Calculated properties

crystal & space group & system & functional & remark & result & observed \\
\hline
ScTe & P6̄m2 & - & LDA & - & volume per atom 24 Å^3/atom & ScTe (P63/mmc): volume = 24.71 Å³/atom (293 K, diffraction) \\
RuPtO4 & Cmmm & +2.4% biaxial strain in the (001) plane & r²SCAN & - & min. optical phonon freq. at Γ (imag. as negative) 135.2 cm⁻¹ & - \\
TiMoCu & P4/nmm & -1.5% biaxial strain in the (100) plane & r²SCAN & - & electron-phonon coupling parameter 0.253; mean free path of electrons at room temperature 10.39 nm & - \\
Mg₂YPt₂ & I4/mmm & - & HISS & - & min. optical phonon freq. at Γ (imag. as negative) 84.79 cm⁻¹ & - \\
GaS & R3m & -1.5% biaxial strain in the (0001) plane & r²SCAN+D4 & - & volume per atom 21 Å^3/atom & unstrained GaS (P63/mmc): volume = 21.57 Å³/atom (diffraction) \\
IrPt₂Al₂ & C2/m & - & HSE06 & - & average DOS within approximately ±0.4 eV of the Fermi level 0.192 states/eV per atom & - \\
Al2PN & P4/mmm & - & GAM & - & average DOS within approximately ±0.4 eV of the Fermi level 0.181 states/eV per atom & - \\
HfZn₃ & Pm3̄m & - & HISS & - & average DOS within approximately ±0.2 eV of the Fermi level 0.503 states/eV per atom; average electron speed at the Fermi level 5.953 10⁵ m/s; polycrystalline shear modulus in the Voigt-Reuss-Hill approximation 31.29 GPa; Young's modulus E in the Hill approximation 85.51 GPa; elastic stiffness coefficient c11 111.8 GPa; elastic stiffness coefficient c12 104.1 GPa & - \\
PbGe₃O₈ & P2/m & - & r²SCAN & - & mean Pb-site bond distance (CN = 6) 2.127 Å & - \\
SrMgCo2Si2 & P-3m1 & - & LDA & - & average DOS within approximately ±0.2 eV of the Fermi level 0.666 states/eV per atom; highest spin moment of any atom 0.000 μ_B & - \\
LaFClI & R3m & - & PET-MAD-S 1.6+D3(BJ) (machine-learned potential) & without LO-TO splitting & top zone-centre optical mode 298 cm⁻¹ & - \\
TaNb₅N₁₀ & Cm & - & PBEsol & - & me* 0.37 m_0 & - \\
HfNb2N & P4/nmm & - & r²SCAN+SOC & - & volume per atom 15 Å^3/atom & - \\
WVS₂Se₂ & P3m1 & - & rVV10 & - & net spin moment 0.1 Bohr magnetons per atom & - \\
YTlGeCl₆ & P312 & in the unit cell of YTlGeBr₆ & HSE06 & - & theoretical band-gap energy 4.8 eV & - \\
Na₃LuBr₆ & R3 & - & PBEsol & - & me* 0.32 m_0 & - \\
YAlF₆ & Fm3̄m & biaxial ε∥ = +1.5%, (001) plane & BLYP & without LO-TO splitting & top zone-centre optical mode 601 cm⁻¹ & - \\
CuHg2GaSeS3 & P1 & - & HSE06 & - & orientationally averaged effective hole mass (harmonic average) 0.284 m_0 & - \\
VCl₂ & C2/m & [010]–[001] shear strain: +4.5% & r²SCAN+D3(BJ)-ATM & - & highest spin moment of any atom 2.565 μ_B; energy difference ΔE with respect to the unstrained lattice 0.933 meV atom⁻¹; shear stress component 0.310 GPa & - \\
orthorhombic LaYO₃ & - & at a pressure of 3 GPa & HSE06 & - & theoretical band-gap energy 6.3 eV & - \\
tetragonal zircon BiVO₄ & - & - & mBEEF & - & ΔEf -2.1 eV per atom & - \\
LiAgGa2S4 & I-4 & - & r²SCAN+D3(BJ)-ATM & - & me* 0.26 m_0 & - \\
Li₄NCl & R3̄m & biaxial ε∥ = -1%, (0001) plane & PBEsol & - & me* 0.42 m_0 & - \\
InGa4As4Sb & Imm2 & - & B3LYP & - & theoretical lowest direct band-gap energy E_dir 0.831 eV & - \\